First-principles data

Calculations on HfZrS2Se2 [P1] (P1 order with 50% unlike pairs) with r2SCAN meta-GGA yield a ρ of 4.221 g/cc, an average nearest-neighbor distance of 2.431 Å, a lattice parameter along the a axis of 6.864 Å, a cell length b of 6.875 Å and a cell parameter along the c axis of 8.450 Å.

With DFT (PBEsol), we obtain for rhombohedral CdZnO2 [R-3m, No. 166] a ρ of 7.750 g/cc, an average nearest-neighbor distance of 2.200 Å, a lattice parameter along the a axis of 3.151 Å, a cell parameter along the c axis of 15.68 Å and a shortest Cd–X distance (X any atom) of 2.329 Å.

Calculations on orthorhombic Ga3InN4 [Cmmm, No. 65] with DFT-LDA yield a ρ of 7.941 g/cc, an average nearest-neighbor distance of 2.114 Å, a lattice parameter along the a axis of 6.087 Å, a cell length b of 8.593 Å, a cell parameter along the c axis of 3.038 Å and an avg. NN distance at the Ga site (6 neighbors) of 2.127 Å.

Calculations on trigonal HfTa2Si3C6 [P3m1, No. 156] with DFT (PBE) yield a ρ of 7.598 g/cc, an average nearest-neighbor distance of 1.968 Å, a lattice parameter along the a axis of 3.273 Å, a cell parameter along the c axis of 16.41 Å and an avg. NN distance at the Hf site (4 neighbors) of 2.124 Å.

Calculations on trigonal AuScSe2 [P3m1, No. 156] with DFT (PBEsol) yield a ρ of 6.756 g/cc, an average nearest-neighbor distance of 2.590 Å, a lattice parameter along the a axis of 4.276 Å, a cell parameter along the c axis of 6.207 Å and an avg. NN distance at the Sc site (4 neighbors) of 2.624 Å.

With DFT (PBEsol), we obtain for orthorhombic KScZr2O6 [Amm2, No. 38] a ρ of 4.322 g/cc, an average nearest-neighbor distance of 2.085 Å, a lattice parameter along the a axis of 8.196 Å, a cell length b of 5.684 Å, a cell parameter along the c axis of 5.979 Å and an avg. NN distance at the Zr site (6 neighbors) of 2.090 Å.

Calculations on orthorhombic TiSi2O6 [C222, No. 21] with DFT (PBEsol) yield a ρ of 2.324 g/cc, an average nearest-neighbor distance of 1.650 Å, a lattice parameter along the a axis of 5.175 Å, a cell length b of 9.456 Å, a cell parameter along the c axis of 5.842 Å and an avg. NN distance at the Ti site (4 neighbors) of 1.803 Å.

With DFT (PBE), we obtain for face-centered cubic Cu a ρ of 8.899 g/cc, an average nearest-neighbor distance of 2.560 Å, a lattice parameter along the a axis of 3.620 Å and an avg. NN distance at the Cu site (12 neighbors) of 2.560 Å. When it is measured, the density is 8.9 g/cm³ (fcc, 298 K) and a = 3.61 Å (cubic).

With DFT (PBEsol), we obtain for monoclinic HfSn2TiO8 [C2/m, No. 12] a ρ of 6.945 g/cc, an average nearest-neighbor distance of 2.004 Å, a lattice parameter along the a axis of 9.486 Å, a cell length b of 6.262 Å, a cell parameter along the c axis of 4.764 Å and an angle between the a and c axes of the conventional cell of 90.28 deg.

With DFT (PBE), we obtain for LiAgO [I4/mmm] (started as I4/mmm) a ρ of 5.290 g/cc, an average nearest-neighbor distance of 1.999 Å, a lattice parameter along the a axis of 9.279 Å, a cell parameter along the c axis of 3.815 Å and a shortest Ag–X distance (X any atom) of 2.108 Å.

Calculations on Ga2NAs [Pm] with DFT (PBEsol) yield a ρ of 5.740 g/cc, an average nearest-neighbor distance of 2.105 Å, a lattice parameter along the a axis of 6.201 Å, a cell length b of 3.576 Å, a cell parameter along the c axis of 11.92 Å and an angle between the a and c axes of the conventional cell of 90.14 deg.

With DFT (PBEsol), we obtain for Cu3NF3 [Pm-3m] a ρ of 6.072 g/cc, an average nearest-neighbor distance of 2.076 Å, a lattice parameter along the a axis of 4.151 Å and an avg. NN distance at the Cu site (6 neighbors) of 2.076 Å.

Calculations on trigonal NbReS2Se2 [P3m1, No. 156] with PBE+D3(BJ) yield a ρ of 7.358 g/cc, an average nearest-neighbor distance of 2.465 Å, a lattice parameter along the a axis of 3.312 Å, a cell parameter along the c axis of 11.91 Å and an avg. NN distance at the Nb site (6 neighbors) of 2.516 Å.

Calculations on hexagonal Y2InAs3 [P-6m2, No. 187] with DFT (PBEsol) yield a ρ of 5.989 g/cc, an average nearest-neighbor distance of 2.873 Å, a lattice parameter along the a axis of 4.019 Å, a cell parameter along the c axis of 10.26 Å and an avg. NN distance at the In site (6 neighbors) of 2.866 Å.

With rev-vdW-DF2, we obtain for W2Zr2Se7Te [P3m1] a ρ of 7.297 g/cc, an average nearest-neighbor distance of 2.643 Å, a lattice parameter along the a axis of 3.516 Å, a cell parameter along the c axis of 26.16 Å and an avg. NN distance at the Zr site (6 neighbors) of 2.674 Å.

Calculations on HfN [P-6m2] (at 5 GPa) with DFT (PBEsol) yield a ρ of 13.99 g/cc, an average nearest-neighbor distance of 2.263 Å and a shortest Hf–X distance (X any atom) of 2.263 Å. Experimentally, HfN (cubic, Fm-3m) at ambient pressure has a density of 13.84 g/cm³ (theoretical).

Calculations on Ba2Sc2CAs2 [P-6m2] with DFT (PBEsol) yield a ρ of 4.711 g/cc, an average nearest-neighbor distance of 2.706 Å, a lattice parameter along the a axis of 4.030 Å, a cell parameter along the c axis of 13.19 Å and an avg. NN distance at the Ba site (4 neighbors) of 3.094 Å.

Calculations on tetragonal ScInN2 [I4_1/amd, No. 141] with DFT (PBEsol) yield a ρ of 6.538 g/cc and an average nearest-neighbor distance of 2.231 Å.

With DFT (PBE), we obtain for Zr2Al3C4 [P63/mmc] a ρ of 4.752 g/cc, an average nearest-neighbor distance of 2.117 Å, a lattice parameter along the a axis of 3.358 Å, a cell parameter along the c axis of 22.29 Å and an avg. NN distance at the Zr site (6 neighbors) of 2.410 Å. Experiment gives Zr2Al3C4 (P63/mmc) a = 3.34 Å (film, in-plane X-ray diffraction). Experiment gives Zr2Al3C4 (P63mc) a density of 4.73 g/cm³ (ceramic).

Calculations on rhombohedral Ga2S3 [R-3c, No. 167] with DFT (PBE) yield a ρ of 4.178 g/cc, an average nearest-neighbor distance of 2.414 Å, a lattice parameter along the a axis of 6.211 Å, a cell parameter along the c axis of 16.82 Å and an avg. NN distance at the Ga site (6 neighbors) of 2.491 Å. As measured, Ga2S3 (β) has a density of 3.63 g/cm³ (300 K).

With DFT-LDA, we obtain for trigonal Ga3P2As [P3m1, No. 156] a ρ of 4.690 g/cc, an average nearest-neighbor distance of 2.349 Å, a lattice parameter along the a axis of 3.865 Å, a cell parameter along the c axis of 9.470 Å and an avg. NN distance at the Ga site (4 neighbors) of 2.367 Å.

With DFT (PBEsol), we obtain for cubic Hf3TiN4 [Pm-3m, No. 221] a ρ of 12.16 g/cc, an average nearest-neighbor distance of 2.218 Å, a lattice parameter along the a axis of 4.436 Å and an avg. NN distance at the Hf site (6 neighbors) of 2.218 Å.

Calculations on InGaPSb [P3m1] with DFT (PBE) yield a ρ of 4.973 g/cc, an average nearest-neighbor distance of 2.518 Å, a lattice parameter along the a axis of 4.290 Å, a cell parameter along the c axis of 7.065 Å and an avg. NN distance at the Ga site (4 neighbors) of 2.593 Å.

With DFT (PBEsol), we obtain for tetragonal Y2InN3 [I4/mmm, No. 139] a ρ of 6.712 g/cc, an average nearest-neighbor distance of 2.359 Å, a lattice parameter along the a axis of 3.404 Å, a cell parameter along the c axis of 14.29 Å and an avg. NN distance at the Y site (6 neighbors) of 2.398 Å.